DFT results

* Na₂LiBi₃ZrS₈ (C2/m): DFT-r2SCAN cell volume per atom 24.0 Å³ per atom
* BaZrPbO5 (C2/c), -1% biaxial strain in the (100) plane: DFT-r2SCAN calculated minimum direct energy gap 1.654 eV
* V₄Mo₃Co (P4/mmm): PET-OMat-S (machine-learned potential) C44 39.99 GPa, isotropic Poisson ratio (VRH) 0.373, vL (polycrystal) 5.911 km/s, transverse sound velocity vt of the polycrystalline aggregate 2.663 km/s, Debye characteristic temperature from elastic data 371.6 K
* MoFe4Au (F-43m): DFT-PBEsol (remark: doubtful) a 6.646 angstrom, calculated density 11.68 g/cm³, average nearest-neighbor distance 2.483 angstrom, minimum distance from Au to its nearest neighbors 2.756 angstrom, longest Au bond length in the first coordination shell 2.878 angstrom
* Ti₃Al (P6₃/mmc), +2.4% biaxial strain in the (10-10) plane, other dimensions held: HISS total energy per atom referenced to zero strain 17.33 meV/atom, half-trace of the in-plane stress tensor (compression negative) 6.917 GPa
* Sn₂PN₃ (P2₁): DFT-HSE06 calculated electronic band gap 0.48 eV
* VHfTaSe₆ (R3): r²SCAN+D3(BJ) net spin moment 0.23 μB/atom
* Co₃Mo₂Al (P4/mmm), on the lattice of Ti3Mo2Al: MGGAC N(E) within ~0.2 eV of EF 0.574 states/eV per atom, spin polarisation of the electronic states near the Fermi level 31.42 %, largest single-site spin moment (m_max) 1.966 Bohr magnetons
* ordered Mo₀.₂₅W₀.₇₅ (Cmcm): MACE-MPA-0 (machine-learned potential) enthalpy of formation 0.00 eV atom⁻¹
* AcOH (R3̄m): DFT-PBEsol GH 40.90 GPa, VRH Young's modulus 105.2 GPa, C11 157.4 GPa, C12 67.93 GPa, C13 43.73 GPa
* ordered MgS₀.₅Se₀.₅ (C2/c): HSE06@PBE calculated electronic band gap 3.13 eV
* Rb2CdZnF6 (Fm-3m): optB88-vdW isotropic Poisson ratio (VRH) 0.292, vL (polycrystal) 5.074 km/s, transverse sound velocity vt of the polycrystalline aggregate 2.750 km/s, Debye characteristic temperature from elastic data 363.3 K
* C₂₃H₁₁F₅O₂S₂ (P1̄), at 1.5 GPa: rVV10 lowest ω_opt(Γ) (< 0 if imaginary) 35.74 cm⁻¹
* InSb2Se4 (C2/m), C2/m order with 40% unlike pairs: rev-vdW-DF2 N(E) within ~0.4 eV of EF 0.368 states/eV per atom
* Cs₂NaBi (P6₃/mmc): DFT-PBEsol K0 11 GPa
* Cu₄BeZnGe₂Se₆Te₂ (Pm), -1.6% biaxial strain in the (001) plane: DFT-r2SCAN total energy per atom referenced to zero strain 5.006 meV/atom, half-trace of the in-plane stress tensor (compression negative) -2.192 GPa
* Cr₃Ge (Fm3̄m): DFT-r2SCAN (remark: doubtful) enthalpy of formation 0.02 eV atom⁻¹
* Sr₄PdAu₃ (Pmm2), +1.5% uniaxial strain along [001], other dimensions held: DFT-PBEsol total energy per atom referenced to zero strain 1.240 meV/atom, uniaxial stress (+ tensile, − compressive) 0.997 GPa
* TaSe₂ (P2₁/c): SevenNet-l3i5 (machine-learned potential) cell volume per atom 22.4 Å³ per atom; vs observed: TaSe2 (P63/mmc): volume 21.75 Å³/atom (diffraction)
* Sr₃Fe₂O₄Cl₂ (I4/mmm): r²SCAN+rVV10 cell volume per atom 15.8 Å³ per atom
* ScTi₂MnO₆ (R3): DFT-PBEsol N(E) within ~0.2 eV of EF 0.391 states/eV per atom, spin polarisation of the electronic states near the Fermi level -98.35 %, largest single-site spin moment (m_max) 4.237 Bohr magnetons
* PbTa2O6 (P-31m): MACE-MPA-0 (machine-learned potential) (remark: without LO-TO splitting) highest-frequency Γ mode without LO–TO splitting 729 cm⁻¹
* Mg₃HgS₂Se₂ (R3m): SevenNet-0 (machine-learned potential) (remark: without LO-TO splitting) highest-frequency Γ mode without LO–TO splitting 338 cm⁻¹
* Ga₆Al₂Se₅S₃ (P3m1), at 4 GPa: PET-MAD-S 1.6+D3(BJ) (machine-learned potential) cell volume per atom 21.3 Å³ per atom